crystal  space group  system  experiment  functional  remark  top zone-centre optical mode [1/cm]
ZnLa2O4  I4/mmm  -  -  MACE-MPA-0+D3(BJ) (machine-learned potential)  without LO-TO splitting  645
GaS  -  atomically thin sheet, uniaxial strain of +6% in the sheet plane, transverse to the shortest primitive vector, no Poisson relaxation  -  PET-OMAD-S (machine-learned potential)  without LO-TO splitting  345
rhombohedral Ge3Si  No. 160  ε_biax = -1.5% in the (0001) plane  -  Tersoff (force field)  without LO-TO splitting  443
trigonal C8NbSi7  No. 156  -  -  SevenNet-0 (machine-learned potential)  without LO-TO splitting  842
BiAl3O6  Cm  -  -  MACE-MPA-0+D3(BJ) (machine-learned potential)  without LO-TO splitting  788
trigonal CdHgS2  No. 156  ε_biax = +2.4% in the (10-10) plane  -  Stillinger-Weber (force field)  without LO-TO splitting  362
orthorhombic O4SiSn  No. 65  ε_biax = +1% in the (001) plane  -  PBEsol  without LO-TO splitting  807
wurtzite MgSe  P63mc  -  -  LDA  without LO-TO splitting  297
trigonal N3Sc2Y  No. 164  ε_biax = -0.8% in the (0001) plane  -  PBE  without LO-TO splitting  613
orthorhombic Ir2O8RuTa  No. 35  -  -  PET-OMat-S (machine-learned potential)  without LO-TO splitting  772
B20 CoSi  No. 198  ε_biax = +0.5% in the (001) plane  unstrained CoSi (P213): highest zone-centre phonon = 420 cm⁻¹ (single crystal, infrared reflectivity)  GFN1-xTB (tight binding)  without LO-TO splitting  408
hexagonal GeSi  No. 186  ε_biax = -1.5% in the (0001) plane  Si0.5Ge0.5 (diamond-type random alloy, Fd-3m): highest zone-centre phonon = 490 cm⁻¹ (film, 300 K, Raman scattering)  PET-OMat-S (machine-learned potential)  without LO-TO splitting  488
SrAg2ZrS4  Cmm2  -  -  r2SCAN  without LO-TO splitting  347
tetragonal Cl2Mg  No. 115  -  -  PBE+D3(BJ)  without LO-TO splitting  365
rhombohedral O3TlY  No. 155  -  -  PBEsol  without LO-TO splitting  547
orthorhombic Ba2O9SrTi3  No. 65  -  -  MACE-MPA-0 (machine-learned potential)  without LO-TO splitting  733